Within r²SCAN, Au3Cu8 [C2/m] is found to have a length of lattice vector a of 8.376 Å, a b of 3.719 Å, a unit cell dimension c of 9.669 Å, a ρ of 12.57 g/cm3, a mean nearest-neighbour (NN) spacing of 2.620 Å and an angle between the a and c axes of the conventional cell of 105.4 degrees.
cubic BeHg3Te4 [P-43m] was studied in r²SCAN, where its length of lattice vector a equals 6.339 Å.
Within r²SCAN, an Ag-for-Si substitution in wurtz-stannite MgCu2SiSe4 (1 of 4 replaced) is found to have a length of lattice vector a of 7.982 Å, a b of 6.817 Å, a unit cell dimension c of 6.571 Å, a mean dopant–neighbour distance over the 4 closest atoms of 2.548 Å and a relative variation of the volume per atom of 1.730 %.
InS [R-3m] was studied in HSE06+D3, where its length of lattice vector a equals 3.881 Å, its unit cell dimension c equals 24.90 Å, its ρ equals 4.506 g/cm3, its mean nearest-neighbour (NN) spacing equals 2.517 Å and its average nearest-neighbor distance around S (CN = 3) equals 2.517 Å. Experiment gives InS (Pnnm) a density of 5.18 g/cm³.
orthorhombic CrIr2 [Cmcm] was studied in r²SCAN, where its length of lattice vector a equals 2.692 Å, its b equals 13.91 Å, its unit cell dimension c equals 4.254 Å, its ρ equals 18.20 g/cm3, its mean nearest-neighbour (NN) spacing equals 2.627 Å and its min. internuclear distance equals 2.621 Å.
Within r²SCAN, trigonal SrZnBiH [P3m1] is found to have a length of lattice vector a of 4.526 Å and a unit cell dimension c of 5.082 Å.
Within r²SCAN, a Fe-for-Pb substitution in α-PbO2 [Pbcn] (12.5% Fe doping) is found to have a length of lattice vector a of 4.961 Å, a b of 5.881 Å, a unit cell dimension c of 5.402 Å, a mean dopant–neighbour distance over the 6 closest atoms of 1.896 Å and a relative variation of the volume per atom of -4.194 %.
Within r²SCAN, RbBrCl2 [R-3m] is found to have a length of lattice vector a of 6.044 Å and a unit cell dimension c of 11.65 Å.
A two-dimensional crystal of OsTlOCl4 was studied in r²SCAN, where its length of lattice vector a equals 3.683 Å, its b equals 7.345 Å and its thickness between the outermost atoms equals 3.276 Å.
Within r²SCAN, a Te-for-P substitution (site 2 of 5) in a sheet of AsP5 (1 of 25 replaced) is found to have a length of lattice vector a of 3.410 Å, a b of 14.18 Å, a thickness between the outermost atoms of 3.158 Å, a mean dopant–neighbour distance over the 3 closest atoms of 2.594 Å and a relative variation of the area per atom of 0.874 %.
CdVO3 [Pnma] was studied in HSE06, where its length of lattice vector a equals 14.33 Å, its b equals 3.566 Å, its unit cell dimension c equals 5.285 Å, its ρ equals 5.197 g/cm3, its mean nearest-neighbour (NN) spacing equals 1.868 Å and its min. internuclear distance equals 1.651 Å. In the lab, CdVO3 (Pnma) shows a = 14.301, b = 3.598, c = 5.204 Å (diffraction, on the paper's own axes).
A Zn-for-Al substitution in tetragonal SrTaIr2Al [I-4m2] (1 of 5 replaced) was studied in r²SCAN, where its length of lattice vector a equals 4.230 Å, its unit cell dimension c equals 11.22 Å, its mean dopant–neighbour distance over the 4 closest atoms equals 2.638 Å and its relative variation of the volume per atom equals -0.242 %.
Within r²SCAN, Ti3Mo3Ru7 [R3m] is found to have a length of lattice vector a of 5.058 Å and a unit cell dimension c of 26.46 Å.
Within r²SCAN, a P-for-Sn substitution in chalcopyrite-type ZnSnSb2 (1 of 8 replaced) (remark: doubtful: the k-mesh, or the interpolation on it, may be too coarse) is found to have a length of lattice vector a of 6.347 Å and a unit cell dimension c of 12.41 Å.
Pt substituting for Pd (8-fold site) in MgY2Pd3Al4 [P-4m2] (1 in 12) was studied in r²SCAN, where its length of lattice vector a equals 4.117 Å, its unit cell dimension c equals 11.22 Å, its mean dopant–neighbour distance over the 8 closest atoms equals 2.768 Å and its relative variation of the volume per atom equals -0.220 %.
Within r²SCAN, orthorhombic Sc3GaO [Cmcm] is found to have a length of lattice vector a of 3.361 Å, a b of 11.37 Å, a unit cell dimension c of 8.718 Å, a ρ of 4.399 g/cm3, a mean nearest-neighbour (NN) spacing of 2.362 Å and a min. internuclear distance of 2.241 Å.
Within r²SCAN, tetragonal IrPt2Al3 [I4/mmm] is found to have a length of lattice vector a of 4.031 Å and a unit cell dimension c of 20.91 Å.
A Zr-for-Nb substitution (8-fold site) in monoclinic Nb6Si5 [C2/c] (1 of 24 replaced) was studied in r²SCAN, where its length of lattice vector a equals 9.491 Å, its b equals 16.82 Å, its unit cell dimension c equals 5.216 Å, its mean dopant–neighbour distance over the 8 closest atoms equals 2.679 Å and its relative variation of the volume per atom equals 0.661 %.
orthorhombic Ag2CdSnSe4 [Fmm2] was studied in PBEsol, where its length of lattice vector a equals 8.466 Å, its b equals 8.472 Å, its unit cell dimension c equals 12.16 Å, its ρ equals 5.809 g/cm3, its mean nearest-neighbour (NN) spacing equals 2.591 Å and its average nearest-neighbor distance around Ag (CN = 4) equals 2.594 Å. When Ag2CdSnSe4 (orthorhombic, Cmc21) is measured, the density is 5.821 g/cm³ (calculated from X-ray cell).
Within r²SCAN, Ni substituting for Fe in FeN2 [Pnnm] (1 in 8) is found to have a length of lattice vector a of 3.815 Å, a b of 4.601 Å, a unit cell dimension c of 2.587 Å, a mean dopant–neighbour distance over the 6 closest atoms of 1.992 Å and a relative variation of the volume per atom of 0.661 %.
Within r²SCAN, orthorhombic MgLaZn2In [F222] is found to have a length of lattice vector a of 6.286 Å, a b of 11.35 Å, a unit cell dimension c of 18.95 Å, a ρ of 6.024 g/cm3, a mean nearest-neighbour (NN) spacing of 2.739 Å and an average nearest-neighbor distance around La (CN = 16) of 3.492 Å.
Within r²SCAN, YScCu2Te4 [P2/m] is found to have a length of lattice vector a of 6.878 Å, a b of 4.271 Å and a unit cell dimension c of 7.453 Å.
Within HSE06, RbNa5As2 [Immm] is found to have a length of lattice vector a of 4.990 Å, a b of 8.948 Å, a unit cell dimension c of 11.48 Å, a ρ of 2.270 g/cm3, a mean nearest-neighbour (NN) spacing of 3.022 Å and a min. internuclear distance of 2.826 Å.
Within r²SCAN, a Hf-for-Sb substitution in rhombohedral BaSb2B2O7 [R32] (1 of 8 replaced) is found to have a length of lattice vector a of 5.070 Å, a unit cell dimension c of 21.85 Å, a mean dopant–neighbour distance over the 3 closest atoms of 1.944 Å and a relative variation of the volume per atom of -2.047 %.
A Mn-for-Fe substitution in monoclinic Fe2Co3Pt4 [C2/m] (25% Mn doping) was studied in PBEsol, where its length of lattice vector a equals 8.278 Å, its b equals 3.751 Å, its unit cell dimension c equals 7.877 Å, its mean dopant–neighbour distance over the 12 closest atoms equals 2.648 Å and its relative variation of the volume per atom equals 0.402 %.
Within r²SCAN, tetragonal Ba2Ti2O5 [P4/mmm] is found to have a length of lattice vector a of 3.971 Å and a unit cell dimension c of 8.177 Å.
Within r²SCAN, a Sn-for-Ti substitution in trigonal Zr5TiN6 [P-3m1] (1 of 4 replaced) is found to have a length of lattice vector a of 3.224 Å, a unit cell dimension c of 15.71 Å, a mean dopant–neighbour distance over the 6 closest atoms of 2.218 Å and a relative variation of the volume per atom of 1.256 %.
Within r²SCAN, a Ni-for-Cu substitution in cubic CaRhCu4 [F-43m] (1 of 16 replaced) is found to have a length of lattice vector a of 6.954 Å, a mean dopant–neighbour distance over the 6 closest atoms of 2.446 Å and a relative variation of the volume per atom of -0.445 %.
A C-for-N substitution in tetragonal BaCo2N2 [I4/mcm] (1 of 12 replaced) was studied in r²SCAN, where its length of lattice vector a equals 6.032 Å, its unit cell dimension c equals 9.042 Å, its mean dopant–neighbour distance over the 3 closest atoms equals 1.800 Å and its relative variation of the volume per atom equals 0.507 %.
Within r²SCAN, a Sb-for-Te substitution (site 1 of 2) in trigonal CdZn3S2Te2 [P3m1] (1 of 8 replaced) is found to have a length of lattice vector a of 4.142 Å, a unit cell dimension c of 13.66 Å, a mean dopant–neighbour distance over the 4 closest atoms of 2.570 Å and a relative variation of the volume per atom of -0.365 %.
An As-for-Sb substitution (site 2 of 3) in orthorhombic La2Pd3AuSb4 [C222] (1 of 12 replaced) was studied in r²SCAN (remark: doubtful: the k-mesh, or the interpolation on it, may be too coarse), where its length of lattice vector a equals 6.665 Å and its b equals 6.704 Å.
Within PBEsol, Ru substituting for Co in Ti2CoGa [P4/mmm] (1 in 8) is found to have a length of lattice vector a of 2.792 Å, a unit cell dimension c of 7.204 Å, a mean dopant–neighbour distance over the 12 closest atoms of 2.668 Å and a relative variation of the volume per atom of 1.146 %.